crystal & symmetry & system & theory & remark & heat of formation [eV atom⁻¹] & experiment \\
\hline
orthorhombic ordered BaZr$_{0.5}$Ti$_{0.5}$O$_{3}$ & Amm2 & - & DFT-PBEsol & - & -3.30 & - \\
MnCoAs4 & P2/m & - & LAK & doubtful: it includes the strain energy of another functional's geometry & 0.06 & - \\
Co2PdFe & P21/m & - & optB88-vdW & doubtful: it includes the strain energy of another functional's geometry & 0.09 & - \\
Mn2AgAl & P4/mmm & spins ferromagnetic & DFT (LDA) & - & 0.21 & - \\
LiBiHf2O6 & P4/mmm & - & DFT-r2SCAN & - & -2.69 & - \\
monoclinic Fe$_{3}$Co$_{2}$Ni$_{2}$ & Cm & - & DFT-PBEsol & - & 0.04 & - \\
tetragonal Pb$_{2}$HgSn$_{2}$Te$_{5}$ & P4mm & - & DFT (LDA) & doubtful: it includes the strain energy of another functional's geometry & -0.12 & - \\
orthorhombic ordered Nb$_{0.5}$Ta$_{0.5}$VSi$_{2}$ & Pmmm & - & DFT-PBE & doubtful: it includes the strain energy of another functional's geometry & -0.27 & - \\
trigonal MoZr$_{2}$N$_{3}$ & P$\bar{3}$m1 & - & DFT (LDA) & - & -1.63 & - \\
trigonal NaAsSeTe & P3m1 & - & DFT-PBEsol & - & -0.19 & - \\
HfSiO4 & I41/amd & - & DFT-PBE & - & -3.10 & formation enthalpy = -2050 kJ/mol (powder, 298 K, drop solution calorimetry) \\
cubic ordered Sr$_{0.5}$Ca$_{0.5}$Zr$_{0.5}$Ti$_{0.5}$O$_{3}$ & F$\bar{4}$3m & - & WC & doubtful: it includes the strain energy of another functional's geometry & -3.35 & - \\
orthorhombic VZr$_{2}$CN$_{2}$ & Immm & - & DFT-PBEsol & doubtful: it includes the strain energy of another functional's geometry & -1.31 & - \\
orthorhombic ordered Sn$_{0.5}$Ge$_{0.5}$O$_{2}$ & Cmmm & - & SevenNet-l3i5 (machine-learned potential) & - & -1.58 & - \\
FeSeO4 & Cmcm & - & DFT-r2SCAN & not the ground state; doubtful: it includes the strain energy of another functional's geometry & -0.89 & - \\
hexagonal gallium nitride & P6$_{3}$/mmc & - & rVV10 & - & -0.12 & GaN (P63mc): formation enthalpy = -37.7 kcal/mol (standard heat of formation extracted from N2 equilibrium pressure curve, equilibrium N2 pressure) \\
SbGa2P2As & Imm2 & - & revPBE & - & -0.04 & - \\
orthorhombic NiAg$_{7}$ & Cmmm & - & DFT (LDA) & - & 0.10 & - \\
trigonal ordered In$_{0.25}$Ga$_{0.75}$S & P3m1 & - & PBE+D3(BJ) & - & -0.68 & - \\
cubic cesium cadmium chloride & - & - & DFT-PBEsol & - & -1.55 & CsCdCl3 (6-layer polytype, P63/mmc): formation enthalpy = -873 kJ/mol (powder, 298.1 K, solution calorimetry) \\
Hf2Zr3Se10 & I4/mmm & - & MACE-MPA-0 (machine-learned potential) & - & -1.02 & - \\
PtCo2Al6 & Immm & - & DFT-PBE & - & -0.49 & - \\
rhombohedral ordered Al$_{0.5}$In$_{0.5}$N & R$\bar{3}$m & - & DFT-PBE & - & -0.28 & - \\
orthorhombic strontium magnesium fluoride & Cmc2$_{1}$ & - & DFT-PBE & - & -3.70 & - \\
trigonal Hg$_{3}$S$_{2}$Se & P$\bar{3}$m1 & - & PET-OMAD-S (machine-learned potential) & - & -0.09 & - \\
cubic Cs$_{2}$TlFeF$_{6}$ & Fm$\bar{3}$m & - & PBE+U & - & -2.75 & - \\
hexagonal ThZn$_{2}$ & P6/mmm & - & rVV10 & - & -0.30 & - \\
Al3GaP4 & P-43m & - & PET-OMAD-S (machine-learned potential) & - & -0.52 & - \\
orthorhombic ScVB$_{4}$ & Pmmm & - & MACE-MPA-0 (machine-learned potential) & - & -0.79 & - \\
trigonal W$_{3}$PtS$_{2}$Se$_{6}$ & P3m1 & - & DFT-PBE & doubtful: it includes the strain energy of another functional's geometry & -0.41 & - \\
trigonal ordered Sr$_{0.5}$Ca$_{0.5}$CuSb & P$\bar{3}$m1 & - & DFT-PBE & - & -0.69 & - \\
YScInN3 & Cmcm & - & LAK & doubtful: it includes the strain energy of another functional's geometry & -1.26 & - \\